First-principles data

Formula  Space group  Case  Method  Result  measured
Pb3ZrNb2O9  Cmmm  (001) plane strained biaxially by +0.8%  r²SCAN  average DOS within approximately ±0.4 eV of the Fermi level 0.317 states/eV per atom; E_strained − E_unstrained 2.099 meV atom⁻¹; average in-plane stress (σxx + σyy)/2 (tensile > 0) 2.876 GPa  -
Cu5Sn3  P-6m2  -  GGA-PBE  crystal density 8.041 g/cm³; ⟨dNN⟩ 2.616 Å; unit-cell parameter a 4.360 Å; lattice parameter c 8.454 Å; avg. 1NN shell distance (Sn site) 2.857 Å  -
TiSiN2O  Cc  -  SevenNet-l3i5 (machine-learned potential)  modulus of rigidity (Hill average) 42.53 GPa; modulus of elasticity (Hill average) 113.7 GPa; Poisson's ratio (Voigt–Reuss–Hill average) 0.337; isotropic aggregate VP 7.912 km/s; transverse acoustic velocity vT in polycrystalline form 3.923 km/s; Debye temperature (elastic) 538.6 K  -
La2Rh2Li  P4/mbm  -  GGA-PBEsol  mean atomic volume 22.1 Å³/atom  -
Mn3NiN  Pm-3m  +1.5% strain applied along the [001] axis  SevenNet-l3i5 (machine-learned potential)  mean atomic volume 11.3 Å³/atom  unstrained Mn3NiN (Pm-3m): volume = 11.74 Å³/atom (diffraction)
HfSeTe  P3m1  -  rSCAN  average DOS within approximately ±0.2 eV of the Fermi level 0.140 states/eV per atom  -
RbFe2S3  Cmcm  -  GGA-PBE  total magnetic moment per atom 0.16 μ_B/atom  -
GeSi3O8  Cmmm  (001) plane strained biaxially by -0.8%  HSE06@PBE  calculated direct gap Eg,dir 6.040 eV  -